Simulation summary

Calculations on AgLaNCl [R3m] (+1% biaxial strain in the (0001) plane) with r²SCAN+D3(BJ) yield a calculated energy gap of 2.05 eV. Calculations on Sn2GeSiO8 [P3] with DFT (PBEsol) yield a calculated energy gap of 2.67 eV. With DFT (PBE), we obtain for CaAgAs [P-62m] (+1.6% biaxial strain in the (0001) plane, other dimensions held) a calculated energy gap of 0.00 eV. Calculations on InAl2AsSb2 [Cm] (on the lattice of GaAl2AsSb2) with DFT (PBEsol) yield a calculated energy gap of 0.69 eV. Calculations on monoclinic Ge3Sb2S3Te3 [Cm] (+0.75% biaxial strain in the (100) plane) with DFT (r2SCAN) yield a calculated energy gap of 0.45 eV. With DFT (PBE), we obtain for Ge3N4 [I-43d] a calculated energy gap of 1.59 eV. With PBEsol+U, we obtain for orthorhombic VTaO5 [Pmm2] (on the lattice of TaNbO5) a calculated energy gap of 0.92 eV. Calculations on Hf7CN6 [R-3m] (-1% biaxial strain in the (0001) plane) with vdW-DF yield a calculated energy gap of 0.00 eV. Calculations on tetragonal W2ScNaO8 [I-4] with mBJ yield a calculated energy gap of 4.20 eV. With GLLB-SC, we obtain for rhombohedral ScInO3 [R3c] a calculated energy gap of 5.22 eV. With DFT (PBEsol), we obtain for monoclinic AgW4Ta3 [Pm] (+1% uniaxial strain along [010], other dimensions held) a calculated energy gap of 0.00 eV. With DFT (PBEsol), we obtain for Al2AsSb [R3m] (+1.6% biaxial strain in the (10-10) plane) a calculated energy gap of 0.23 eV. With GW (G0W0@PBE), we obtain for 2H-WSe2 [P63/mmc] (+2% biaxial strain in the (0001) plane) a calculated energy gap of 1.20 eV. Experiment gives WSe2 (P63/mmc) a band gap of 1.2 eV (n-type). With GW (G0W0@PBEsol), we obtain for orthorhombic AlNbO4 (aluminum niobate) [Cmmm] (+2% biaxial strain in the (001) plane, other dimensions held) a calculated energy gap of 2.94 eV. With GW (G0W0@PBEsol), we obtain for trigonal Ga3InSe3S [P3m1] a calculated energy gap of 1.46 eV. With hybrid DFT (HSE06), we obtain for tetragonal V2GdNdO6 [P4/mmm] a calculated energy gap of 0.00 eV. Calculations on trigonal FeAuTe2 [P-3m1] with DFT (LDA) yield a calculated energy gap of 0.00 eV. Calculations on hexagonal WTiN2 [P-6m2] (+2% biaxial strain in the (0001) plane) with DFT (PBE) yield a calculated energy gap of 0.00 eV. With optB88-vdW, we obtain for trigonal Zr2HfPb3Se9 [P3m1] a calculated energy gap of 0.17 eV. Calculations on a sheet of AuBr with hybrid DFT (HSE06) yield a calculated energy gap of 1.39 eV. With HSE03, we obtain for BiTaC2 [P63mc] a calculated energy gap of 1.19 eV. Calculations on tetragonal Bi2OTe2 [P4/nmm] with HSEsol yield a calculated energy gap of 1.04 eV. Calculations on monoclinic InS (indium monosulfide) [C2/m] with hybrid DFT (HSE06) yield a calculated energy gap of 1.44 eV. As measured, InS (Pnnm) has a band gap of 1.9 eV (single crystal, 300 K, optical measurements). Calculations on trigonal MoWTa2P4 [P3m1] with DFT (LDA) yield a calculated energy gap of 0.00 eV.